SnGe3Si2N8 in Pm / DFT (PBE) / lattice constant a: 8.042 Å / unit-cell edge length b: 3.097 Å / c lattice constant: 8.139 Å / density: 4.752 g cm⁻³ / average distance from each atom to its closest neighbor: 1.811 Å / β (conventional cell): 119.5 deg
Na₂AgSb in #63, germanium dopant on an antimony site, 12.5% Ge / DFT (PBE) / lattice constant a: 9.329 Å / unit-cell edge length b: 7.829 Å / c lattice constant: 5.816 Å / doped-site bond distance d_avg, averaged over the 2 nearest neighbours: 2.601 Å / ΔV/V (per-atom volumes): -1.312 %
GeBi2Te4, sheet, under +1% of biaxial strain in its plane / DFT (PBEsol) / lattice constant a: 4.298 Å / height difference Δz between the highest and lowest atoms: 11.01 Å
HfTiSn2S8 in C2/m / DFT (PBE) / lattice constant a: 12.56 Å / unit-cell edge length b: 7.415 Å / c lattice constant: 7.170 Å
Al3PAsSb in Cm / DFT (PBEsol) / lattice constant a: 13.52 Å / unit-cell edge length b: 4.077 Å / c lattice constant: 5.763 Å / density: 3.566 g cm⁻³ / average distance from each atom to its closest neighbor: 2.437 Å / β (conventional cell): 115.2 deg
Ag₃Sn, (100)-oriented slab, about 7 Å thick / DFT (PBEsol) / lattice constant a: 5.124 Å / unit-cell edge length b: 5.923 Å / average distance from each atom to its closest neighbor: 2.910 Å / height difference Δz between the highest and lowest atoms: 5.006 Å
CCOC in #139 / DFT-LDA / lattice constant a: 3.786 Å / c lattice constant: 14.54 Å / density: 3.930 g cm⁻³ / average distance from each atom to its closest neighbor: 2.276 Å / shortest nearest-neighbor distance: 1.893 Å; vs experiment: a = 3.866, c = 14.975 Å (K2NiF4 type, X-ray diffraction)
Sn₂GeSe₆ in #162 / r2SCAN+D3(BJ) / lattice constant a: 6.497 Å / c lattice constant: 6.216 Å
In2Al2P3Sb in Amm2 / DFT (PBEsol) / lattice constant a: 4.137 Å / unit-cell edge length b: 8.222 Å / c lattice constant: 11.69 Å / density: 4.163 g cm⁻³ / average distance from each atom to its closest neighbor: 2.464 Å / average distance between P and its 4 nearest neighbours: 2.493 Å
NiGa2S4, sheet / DFT (PBEsol) / lattice constant a: 3.577 Å / height difference Δz between the highest and lowest atoms: 8.826 Å
molybdenum diphosphide in #12 / DFT (PBEsol) / lattice constant a: 8.444 Å / unit-cell edge length b: 3.127 Å / c lattice constant: 7.451 Å / density: 6.108 g cm⁻³ / average distance from each atom to its closest neighbor: 2.381 Å / β (conventional cell): 119.2 deg; vs experiment: c = 7.472 Å (X-ray diffraction, on the paper's own axes)
ditantalum pentoxide in #65 / DFT (PBEsol) / lattice constant a: 3.845 Å / unit-cell edge length b: 13.01 Å / c lattice constant: 3.863 Å / density: 7.595 g cm⁻³ / average distance from each atom to its closest neighbor: 1.936 Å / shortest nearest-neighbor distance: 1.903 Å; vs experiment: Ta2O5 (α (tetragonal)): density 8.37 g/cm³ (296 K)
WVS₂Te₂ in #156, bromine dopant on a tellurium site (next to 3 V), 1 in 8 / PBE+D3(BJ) / lattice constant a: 3.314 Å / c lattice constant: 12.56 Å / doped-site bond distance d_avg, averaged over the 3 nearest neighbours: 2.558 Å / ΔV/V (per-atom volumes): -0.984 %
herzenbergite (stannous sulfide) / DFT (PBE) / lattice constant a: 11.47 Å / unit-cell edge length b: 4.018 Å / c lattice constant: 4.436 Å / density: 4.898 g cm⁻³ / average distance from each atom to its closest neighbor: 2.649 Å / shortest nearest-neighbor distance: 2.649 Å; vs experiment: a = 11.201, b = 3.988, c = 4.332 Å (powder XRD, on the paper's own axes), density 5.08 g/cm³ (288 to 298 K)
HfZrCrN₃ in #156, aluminum dopant on a chromium site, 1 in 6 / DFT (PBE) / lattice constant a: 3.167 Å / c lattice constant: 7.508 Å / doped-site bond distance d_avg, averaged over the 6 nearest neighbours: 2.087 Å / ΔV/V (per-atom volumes): 0.069 %
TiSiC₂ in #156, iron dopant on a silicon site (site 4 of 4), 1 in 12 / r2SCAN meta-GGA / lattice constant a: 3.195 Å / c lattice constant: 21.28 Å / doped-site bond distance d_avg, averaged over the 4 nearest neighbours: 1.985 Å / ΔV/V (per-atom volumes): 0.436 %
AuGaAl in #119, silicon dopant on a gallium site, under +4.5% of biaxial strain in the (001) plane, 1 in 8 / DFT (PBEsol) / lattice constant a: 4.450 Å / c lattice constant: 5.653 Å / doped-site bond distance d_avg, averaged over the 10 nearest neighbours: 2.869 Å / ΔV/V (per-atom volumes): -0.637 %
HfTiSe2Te2 in P3m1 / PBE+D3(BJ) / lattice constant a: 3.688 Å / c lattice constant: 12.57 Å
Ga₂SbBi in #122 / DFT (PBE) / lattice constant a: 6.332 Å / c lattice constant: 12.65 Å / density: 6.155 g cm⁻³ / average distance from each atom to its closest neighbor: 2.722 Å / average distance between Ga and its 4 nearest neighbours: 2.742 Å
hafnium zirconate in #88 / DFT (PBEsol) / lattice constant a: 5.048 Å / c lattice constant: 10.31 Å / density: 8.439 g cm⁻³ / average distance from each atom to its closest neighbor: 2.060 Å / average distance between Hf and its 4 nearest neighbours: 2.056 Å
TiSn3S8 in R-3m, In substituting for Sn, 1 in 6 / r2SCAN meta-GGA / lattice constant a: 7.434 Å / c lattice constant: 17.41 Å / doped-site bond distance d_avg, averaged over the 6 nearest neighbours: 2.627 Å / ΔV/V (per-atom volumes): 0.388 %
TiTaNbC₃ in #156, phosphorus dopant on a carbon site (next to 3 Ta and 3 Ti), 3.7% P / DFT (PBEsol) / lattice constant a: 3.130 Å / c lattice constant: 7.655 Å / doped-site bond distance d_avg, averaged over the 6 nearest neighbours: 2.367 Å / ΔV/V (per-atom volumes): 1.653 %
SnSiGe₂ in #115 / DFT (PBEsol) / lattice constant a: 4.113 Å / c lattice constant: 5.841 Å
CuSn₃O₄ in #99, aluminum dopant on a tin site (site 3 of 3), 8.33% Al / r2SCAN+rVV10 / lattice constant a: 3.821 Å / c lattice constant: 8.957 Å / doped-site bond distance d_avg, averaged over the 4 nearest neighbours: 1.831 Å / ΔV/V (per-atom volumes): 0.537 %
face-centered cubic platinum, substitutional copper impurity, 1 in 27 / DFT (PBE) / lattice constant a: 3.957 Å / doped-site bond distance d_avg, averaged over the 12 nearest neighbours: 2.765 Å / ΔV/V (per-atom volumes): -0.775 %
ZrSnS₄ in #10 / PBE+D3(BJ) / lattice constant a: 5.714 Å / unit-cell edge length b: 3.639 Å / c lattice constant: 6.400 Å / density: 4.223 g cm⁻³ / average distance from each atom to its closest neighbor: 2.555 Å / β (conventional cell): 91.98 deg
Ba2ZrTiO6 in Fm-3m, Ni substituting for Ti, 1 in 4 / DFT (PBEsol) / lattice constant a: 8.129 Å / doped-site bond distance d_avg, averaged over the 6 nearest neighbours: 1.943 Å / ΔV/V (per-atom volumes): -1.335 %
Hg2ZnS3 in P3m1 / DFT (PBE) / lattice constant a: 4.099 Å / c lattice constant: 10.15 Å
CdHgZnS3 in P3m1 / DFT (PBE) / lattice constant a: 4.088 Å / c lattice constant: 10.09 Å / density: 5.395 g cm⁻³ / average distance from each atom to its closest neighbor: 2.465 Å / shortest nearest-neighbor distance: 2.345 Å
WMoS2Se2 in P-6m2, As substituting for S, 1 in 8 / PBE+D3(BJ) / lattice constant a: 3.231 Å / c lattice constant: 12.27 Å / doped-site bond distance d_avg, averaged over the 3 nearest neighbours: 2.535 Å / ΔV/V (per-atom volumes): -0.188 %
Li₂CuMoWO₈ in #1 / r2SCAN meta-GGA / lattice constant a: 4.989 Å / unit-cell edge length b: 5.466 Å / c lattice constant: 5.878 Å
AlVSe₄ in #82, molybdenum dopant on a vanadium site, 1 in 5 / DFT (PBEsol) / lattice constant a: 5.480 Å / c lattice constant: 10.18 Å / doped-site bond distance d_avg, averaged over the 4 nearest neighbours: 2.339 Å / ΔV/V (per-atom volumes): 1.250 %